Simulation summary

With GFN1-xTB (tight binding), we obtain for MoSi4C5 (P3m1, No. 156) (+2.4% uniaxial strain along [11-20]) a density of states within about 0.2 eV of the Fermi level of 0.300 states/eV per atom, an energy relative to the unstrained cell of 5.588 meV/atom and a uniaxial stress, positive in tension of 6.497 GPa.
With DFT (r2SCAN), we obtain for Ti2TaPd3Ge3 (Amm2) (+3% biaxial strain in the (100) plane) a density of states within about 0.2 eV of the Fermi level of 0.529 states/eV per atom, an energy relative to the unstrained cell of 18.40 meV/atom and a mean in-plane stress, positive in tension of 5.572 GPa.
With DFT (r2SCAN), we obtain for GeGa3SbSe7 (P3m1, No. 156) (remark: doubtful: it includes the strain energy of another functional's geometry) an energy of formation of -0.4 eV/atom.
Calculations on anatase HfO2 with DFT-PBE yield a mean electron mass of 0.62 m_e.
With DFT-PBEsol, we obtain for B1 NbC (-1.5% biaxial strain in the (111) plane) a lattice constant a of 4.421 Å, a density of 8.066 g/cm³, a mean distance to the nearest neighbour of 2.211 Å, a shortest distance from C to its first shell of neighbours of 2.211 Å, a longest distance from C to its first shell of neighbours of 2.211 Å and a strain normal to the (111) plane of 1.170 %. When unstrained NbC (face centered cubic, Fm-3m) is measured, a = 4.47 Å. When unstrained NbC (fcc, Fm-3m) is measured, the density is 7.8 g/cm³ (pyrolytic deposit).
With PET-MAD-S 1.6 (machine-learned potential), we obtain for Nb8C3N5 (Pmmm, No. 47) (+0.5% biaxial strain in the (001) plane) a volume of 11 Å³/atom.
Calculations on SnSiSe4 (C2) with DFT (r2SCAN) (remark: doubtful: it includes the strain energy of another functional's geometry) yield an energy of formation of -0.3 eV/atom.
Calculations on ScGaGeSiO7 (P1) with DFT (r2SCAN) yield a hole mass (harmonic mean over directions) of 2.989 m_e.
Calculations on LiBPbO4 (I-4) with DFT (LDA) (remark: doubtful: it includes the strain energy of another functional's geometry) yield an energy of formation of -2.0 eV/atom.
Calculations on bcc Sb with rSCAN yield a volume of 27 Å³/atom. When Sb (R-3m) is measured, the volume is 30.20 Å³/atom (diffraction).
Calculations on ordered Sn0.1875Si0.3125Ge0.5 (Cm, No. 8) (Cm order with 54% unlike pairs) with GFN1-xTB (tight binding) yield a volume of 25 Å³/atom.
With optB86b-vdW, we obtain for Rb2Sn2Cl3I3 (Pmmm, No. 47) a computed smallest direct gap of 0.224 eV.
Calculations on CuSnO2 (P4mm, No. 99) with PBE+D3(BJ) yield an elastic constant C13 of 27.32 GPa, an elastic constant C33 of 14.49 GPa, an elastic constant C44 of 3.94 GPa and a Poisson's ratio (Hill average) of 0.318.
With DFT (r2SCAN), we obtain for Fe5Co4Ni (P4/mmm, No. 123) a computed band gap of 0.0 eV.
Calculations on In4NAs3 (R3m, No. 160) (+1.2% biaxial strain in the (10-10) plane) with PET-OMAD-S (machine-learned potential) yield an energy relative to the unstrained cell of 2.196 meV/atom and a mean in-plane stress, positive in tension of 1.205 GPa.
With rev-vdW-DF2, we obtain for Pt3SSe5 (P3m1, No. 156) an energy of formation of -0.4 eV/atom.